{"compound": "gallium monoxide (GaO)", "space_group": "Pnnm", "method": "r2SCAN+rVV10, at 300 K with vibrations", "volume at 300 K with vibrations by r2SCAN [Å³ per atom]": 14.10}
{"compound": "NiTh4N4", "space_group": "I4/mmm", "method": "r2SCAN, at 300 K with vibrations", "volume at 300 K with vibrations by r2SCAN [Å³ per atom]": 16.79}
{"compound": "Li26AgBi9", "space_group": "P63/mcm", "method": "r2SCAN+rVV10, at 300 K with vibrations", "volume at 300 K with vibrations by r2SCAN [Å³ per atom]": 21.46}
{"compound": "InAl(BO3)2", "space_group": "R-3", "method": "r2SCAN, at 300 K with vibrations", "volume at 300 K with vibrations by r2SCAN [Å³ per atom]": 9.22}
{"compound": "orthorhombic-I hafnium oxide", "space_group": "Pbca", "method": "r2SCAN, at 300 K with vibrations", "volume at 300 K with vibrations by r2SCAN [Å³ per atom]": 11.14, "measured": "volume 11.04 Å³/atom (diffraction)"}
{"compound": "alpha-alumina", "space_group": "R-3c", "method": "r2SCAN, at 300 K with vibrations", "volume at 300 K with vibrations by r2SCAN [Å³ per atom]": 8.60, "measured": "volume 8.50 Å³/atom (diffraction)"}
{"compound": "TaNbC2", "space_group": "R-3m", "method": "r2SCAN, at 300 K with vibrations", "volume at 300 K with vibrations by r2SCAN [Å³ per atom]": 11.28}